Simulation summary

We ran DFT-PBE on SnPb [P4/nmm] (2 + 2 superlattice) and found that its direction-averaged Drude plasma frequency is 8.984 eV, its ωp (basal plane) is 9.144 eV, its c-axis unscreened plasma energy is 8.656 eV, its ρ0λ averaged over transport directions is 8.068 10⁻¹⁶ Ω m², its ρ0λ within the basal plane is 7.726 10⁻¹⁶ Ω m² and its ρλ product along [001] is 8.853 10⁻¹⁶ Ω m².
When Pb [Fm-3m] is calculated with DFT-PBEsol, the direction-averaged Drude plasma frequency is 9.424 eV and the ρ0λ averaged over transport directions is 8.045 10⁻¹⁶ Ω m². In the lab, it shows a plasma energy of 7.36 eV (from a Drude fit to permittivity).
When Pd [Fm-3m] is calculated with DFT-PBEsol, the direction-averaged Drude plasma frequency is 7.462 eV and the ρ0λ averaged over transport directions is 4.081 10⁻¹⁶ Ω m². Experiment gives it a plasma energy of 5.67 eV (from infrared Drude fit, optical).
We ran revPBE on hcp Ti and found that its direction-averaged Drude plasma frequency is 3.942 eV, its ωp (basal plane) is 3.906 eV, its c-axis unscreened plasma energy is 4.014 eV, its ρ0λ averaged over transport directions is 11.45 10⁻¹⁶ Ω m², its ρ0λ within the basal plane is 12.44 10⁻¹⁶ Ω m² and its ρλ product along [001] is 9.875 10⁻¹⁶ Ω m². Measurements on it find a plasma energy of 2.52 eV (Drude fit by eye to infrared optical constants).
When face-centered cubic Au is calculated with DFT-PBEsol, the direction-averaged Drude plasma frequency is 8.944 eV and the ρ0λ averaged over transport directions is 8.345 10⁻¹⁶ Ω m². When it is measured, the plasma energy is 8.6 eV (Drude model).
When hcp Ir [P63/mmc] is calculated with DFT-PBEsol, the direction-averaged Drude plasma frequency is 9.342 eV, the ωp (basal plane) is 8.626 eV, the c-axis unscreened plasma energy is 10.63 eV, the ρ0λ averaged over transport directions is 3.842 10⁻¹⁶ Ω m², the ρ0λ within the basal plane is 4.879 10⁻¹⁶ Ω m² and the ρλ product along [001] is 2.697 10⁻¹⁶ Ω m². As measured, Ir (Fm-3m) has a product of resistivity and mean free path of 3.8 10⁻¹⁶ Ω m² (film, 295 K, by Fuchs' model, Fuchs-Sondheimer fit of resistivity against thickness).
We ran DFT-PBE on PdCu [P4/mmm] (3 + 3 superlattice) and found that its direction-averaged Drude plasma frequency is 5.747 eV, its ωp (basal plane) is 5.999 eV, its c-axis unscreened plasma energy is 5.207 eV, its ρ0λ averaged over transport directions is 8.768 10⁻¹⁶ Ω m², its ρ0λ within the basal plane is 7.726 10⁻¹⁶ Ω m² and its ρλ product along [001] is 12.00 10⁻¹⁶ Ω m².